{"formula": "KAc2Te3", "sg": "P-3m1", "xc": "r²SCAN", "volume [Å³/atom]": 40.2}
{"formula": "SrNi2", "sg": "Fd-3m", "xc": "GGA-PBE", "net moment [μB/atom]": 0.00}
{"formula": "Ra7Ba25O32", "sg": "Pm-3m", "xc": "r²SCAN", "electronic permittivity": 3.89, "lowest optical vibration at Γ [cm⁻¹]": 49, "highest vibration at Γ, with the longitudinal shift [cm⁻¹]": 407}
{"formula": "SiO2: α-quartz with 1 N added and 2 O removed, in charge state +1, structure 5b38a3", "xc": "Our DFT code (PBEsol)", "energy from the start [eV]": 0.62}
{"formula": "BEtCl2, 150 °C", "xc": "B3LYP-D3(BJ)", "reaction energy on oxide [eV]": -0.64}
{"formula": "Sr3ThN3", "sg": "Pm-3m", "xc": "r²SCAN", "density [g/cm³]": 6.14, "energy above competing phases [meV/atom]": 150, "cohesive energy [eV/atom]": 4.69, "states at Fermi level [per eV per atom]": 0.08}
{"formula": "H/SH-functionalized 3C-SiC(111) (Si face, H:SH = 2:1, ε = −2%)", "xc": "VASP (PBE)", "remark": "counted from the hydrogen-terminated face", "added surface stress [N/m]": -0.453}
{"formula": "ThAl4", "sg": "Imma", "case": "compare: mixture", "xc": "BEEF-vdW", "formation energy in BEEF-vdW [eV per atom]": -0.304, "spread of the formation energy over BEEF-vdW's ensemble [eV per atom]": 0.050, "spread of the energy above the mixture of its competing phases [meV per atom]": 14, "share of the ensemble in which it lies below the mixture of its competing phases [%]": 6}
{"formula": "Li2PtGe2Si", "sg": "Cmcm", "case": "interstitial H atom", "xc": "r²SCAN", "binding energy of one added H atom [eV]": -0.70, "volume that one added H atom takes up [Å³]": 5.7, "change of the cell's net moment with one H atom added [μB]": 0.00}
{"formula": "La2CuFeO6", "sg": "R-3", "xc": "r²SCAN+U", "energy of formation [eV/atom]": -2.60}
{"formula": "beta-vanadium oxyphosphate", "case": "(100) surface plane", "xc": "r²SCAN+rVV10", "semilocal ionisation energy [eV]": 8.26, "semilocal electron affinity [eV]": 6.23}
{"formula": "Th4Rh4PbSn", "sg": "Pmmm", "xc": "r²SCAN", "energy of formation [eV/atom]": -0.91}
{"formula": "Sc2Ni2SnSb", "sg": "P-4m2", "xc": "r²SCAN", "density [g/cm³]": 6.54, "energy above competing phases [meV/atom]": -4, "cohesive energy [eV/atom]": 4.68, "states at Fermi level [per eV per atom]": 0.61}
{"formula": "Heusler ScCu2In", "sg": "Fm-3m", "xc": "r²SCAN", "net moment [μB/atom]": 0.00}
{"formula": "LuTiRu2", "sg": "Fm-3m", "xc": "GGA-PBE", "net moment [μB/atom]": 0.00}
{"formula": "Pt7Rh2Te8", "sg": "R3m", "case": "(0001) surface plane", "xc": "r²SCAN+rVV10", "surface energy [J/m2]": 0.66}
{"formula": "PbSnO4", "sg": "P2/c", "xc": "r²SCAN+rVV10", "volume [Å³/atom]": 12.7}
{"formula": "BiTiO3Cl", "sg": "C2/m", "case": "(001) surface", "xc": "r²SCAN+rVV10", "semilocal electron affinity [eV]": 4.28, "semilocal ionisation energy [eV]": 7.10}
{"formula": "vanadyl arsenate (VO(AsO4))", "sg": "P4/n", "case": "neutral O monovacancy", "xc": "r²SCAN", "change of the net moment by a vacancy [μB]": 0.00}
{"formula": "CsIr2Ge2", "sg": "I4/mmm", "xc": "r²SCAN", "energy of formation [eV/atom]": -0.32}
{"formula": "cubic perovskite cesium calcium fluoride", "xc": "a calculation of Ce³⁺'s light (PBEsol ΔSCF and a learned potential's force constants)", "width of each of Ce³⁺'s two emission bands at 300 K [meV]": 283}
{"formula": "Zn-doped GaSb (10^19.27 cm⁻³) grown at 400 °C with an anion share of 0.65", "xc": "HSE (33% exact exchange) defect energies in mass action", "log10 of the holes per cm³": 19.27, "log10 of the compensating charge per cm³": 12.29, "log10 of the solubility per cm³": 20.28, "supersaturation [eV]": -0.395}
{"formula": "orthorhombic AIS", "xc": "DD-RSH-CAM with spin-orbit coupling", "computed band gap [eV]": 2.10, "observed": "band gap = 1.98 eV (300 K, polarized electroreflectance)"}
{"formula": "magnesium hexafluorotitanate (MgTiF6)", "sg": "R-3", "xc": "GW (G0W0 from r²SCAN)", "computed band gap [eV]": 9.41}
{"formula": "Al knocked out of GaP at +1.5% strain", "xc": "VASP (LDA)", "displacement threshold [eV]": 8.84, "energy of the Frenkel pair [eV]": 4.99, "barrier against return [eV]": 0.480, "pair's relaxation volume [Å³]": -1.56}
{"formula": "Li2ZnF4", "sg": "P4_122", "xc": "HSE", "computed least direct gap [eV]": 7.74}
{"formula": "β-hafnium nitride iodide", "xc": "r²SCAN+rVV10", "density [g/cm³]": 8.57, "energy above competing phases [meV/atom]": 41, "cohesive energy [eV/atom]": 5.95}
{"formula": "MoS2: monolayer MoS2 with 2 Ni and 1 Re added, and 1 Mo and 1 S removed, structure 5ef1a2", "xc": "r²SCAN", "energy from the start [eV]": -0.19}
{"formula": "M'-type lutetium tantalate", "case": "(010) surface plane", "xc": "HSE06, with the vacuum from r²SCAN", "electron affinity by HSE06 [eV]": 3.07, "ionisation energy by HSE06 [eV]": 8.86}
{"formula": "Cu2Sn", "sg": "P6_3/mmc", "case": "(10-12) surface plane", "xc": "r²SCAN+rVV10", "remark": "perhaps lowered by a distortion", "surface energy [J/m2]": 0.26}
{"formula": "AcGaSi", "sg": "P-6m2", "xc": "r²SCAN", "net moment [μB/atom]": 0.00}
{"formula": "TlBi2CuSe4", "sg": "R3m", "case": "element: Cu, temperature: 600, vacancies: 0", "xc": "PET-MAD, by classical dynamics", "remark": "an upper limit", "log10 of Cu's tracer diffusion coefficient (or its upper limit) at 600 K in the perfect crystal, in dynamics under a universal potential [cm²/s]": -5.67, "log10 of Cu's ionic conductivity (or its upper limit) at 600 K in the perfect crystal, in dynamics under a universal potential [S/cm]": -1.54}